Simulation summary

Within HSE, ZnAlAsS [No. 160] is found to have a calculated least direct gap of 2.22 eV, a density of 3.85 g/cm³ and an energy above competing phases of 2 meV/atom. CdZnTeS [R3m] was studied in r²SCAN, where its calculated least direct gap equals 1.04 eV. Within HSEsol, Cu$_4$HfTe$_4$ [No. 121] is found to have a calculated least direct gap of 2.30 eV, a density of 7.18 g/cm³ and an energy above competing phases of 27 meV/atom. Mn$_2$SiS$_4$ olivine was studied in HSE, where its calculated least direct gap equals 2.53 eV. Cu2HgSiTe2S2 [C2] was studied in HSE, where its calculated least direct gap equals 1.05 eV. CuInTeS [No. 24] was studied in HSE, where its calculated least direct gap equals 0.92 eV, its density equals 5.44 g/cm³ and its energy above competing phases equals 48 meV/atom. As$_2$TeSe$_2$ [No. 12] was studied in HSE, where its calculated least direct gap equals 1.13 eV. Within HSE, Ca$_3$CoNb$_2$O$_9$ [No. 14] is found to have a calculated least direct gap of 3.65 eV. chalcopyrite CuBSe2 [I-42d] was studied in HSE, where its calculated least direct gap equals 2.38 eV, its density equals 5.68 g/cm³ and its energy above competing phases equals -8 meV/atom. Within HSE, In2AlP3 [I-4m2] is found to have a calculated least direct gap of 2.12 eV, a density of 4.06 g/cm³ and an energy above competing phases of 16 meV/atom. ScIn$_3$S$_6$ [No. 146] was studied in HSE, where its calculated least direct gap equals 2.51 eV and its calculated band gap with spin-orbit coupling equals 2.37 eV. Within HSE, calcium tungsten oxide [No. 88] is found to have a calculated least direct gap of 5.71 eV and a calculated band gap with spin-orbit coupling of 5.67 eV. Within B3LYP, CuAu-I ordered InGaAs$_2$ is found to have a calculated least direct gap of 0.36 eV, a density of 5.18 g/cm³ and an energy above competing phases of 23 meV/atom. Experimentally, Ga0.5In0.5As (alloy, F-43m) has a band gap of 0.81 eV. Within HSE06+D3, CdAlSbSe [No. 160] is found to have a calculated least direct gap of 1.36 eV, a density of 5.09 g/cm³ and an energy above competing phases of -4 meV/atom. La$_3$Os$_2$O$_{10}$ [No. 12] was studied in r²SCAN, where its calculated least direct gap equals 0.40 eV. cristobalite silicon dioxide [No. 92] was studied in HSE, where its calculated least direct gap equals 7.63 eV. When SiO2 (P42/mnm) is measured, the optical gap is 8.75 eV (single crystal, 290 K, optical absorption threshold). Mg$_2$CdSe$_3$ [No. 36] was studied in HSE, where its calculated least direct gap equals 2.93 eV. β-indium(II) selenide [No. 194] was studied in HSE06+D3, where its calculated least direct gap equals 1.20 eV, its density equals 5.69 g/cm³ and its energy above competing phases equals 9 meV/atom. When it is measured, the band gap is 1.34 eV (as the energy of the lowest free exciton, at 17 K, by optical absorption, on a single crystal) and the density is 5.55 g/cm³ (hexagonal). CuGa$_3$As$_2$Te$_2$ [No. 115] was studied in HSE, where its calculated least direct gap equals 0.84 eV, its calculated band gap with spin-orbit coupling equals 0.67 eV, its density equals 5.59 g/cm³ and its energy above competing phases equals 17 meV/atom. Ti$_2$SnO$_6$ [No. 162] was studied in HSE, where its calculated least direct gap equals 3.96 eV. Within HSE, Ba$_3$TiS$_5$ [No. 140] is found to have a calculated least direct gap of 2.25 eV. Within r2SCAN+rVV10, Mg$_2$TeSe [No. 160] is found to have a calculated least direct gap of 2.35 eV. Within HSE, orthorhombic trizirconium tetranitride is found to have a calculated least direct gap of 2.02 eV, a calculated band gap with spin-orbit coupling of 2.01 eV, a density of 6.38 g/cm³ and an energy above competing phases of -17 meV/atom. When it is measured, the band gap is 1.8 eV (optical absorption). When Zr3N4 (cubic (c-Zr3N4), I-43d) is measured, the density is 7.15 g/cm³. When Zr3N4 (cubic Th3P4 type, I-43d) is measured, the band gap is 1.6 eV (direct; spectroscopy combined with theory, soft X-ray spectroscopy). Within r²SCAN, dolomite-type BaTi(BO3)2 [R-3] is found to have a calculated least direct gap of 2.93 eV. TbZnPO [No. 129] was studied in HSE (remark: 4f levels left out), where its calculated least direct gap equals 1.98 eV and its calculated band gap with spin-orbit coupling equals 1.95 eV. Ge$_4$Te$_3$S [No. 31] was studied in HSE, where its calculated least direct gap equals 0.85 eV. Within HSE, YAgTe$_2$ [No. 113] is found to have a calculated least direct gap of 1.49 eV and a calculated band gap with spin-orbit coupling of 1.38 eV. MgBeTe$_2$ [No. 122] was studied in PBE0, where its calculated least direct gap equals 3.51 eV, its density equals 4.35 g/cm³ and its energy above competing phases equals 40 meV/atom. CuCd$_2$GaTe$_4$ [No. 121] was studied in HSE, where its calculated least direct gap equals 1.32 eV, its calculated band gap with spin-orbit coupling equals 1.05 eV, its density equals 5.74 g/cm³ and its energy above competing phases equals 21 meV/atom. Within r2SCANh, PbCu2O2 [C2/c] is found to have a calculated least direct gap of 1.67 eV, a density of 8.08 g/cm³ and an energy above competing phases of 7 meV/atom. In the lab, it shows a band gap of 1.7 eV (powder, optical measurement). chalcopyrite MgSnAs$_2$ [No. 122] was studied in HSE, where its calculated least direct gap equals 1.25 eV. Y2Cr3O12 [Fddd] was studied in r2SCAN+U, where its calculated least direct gap equals 2.29 eV.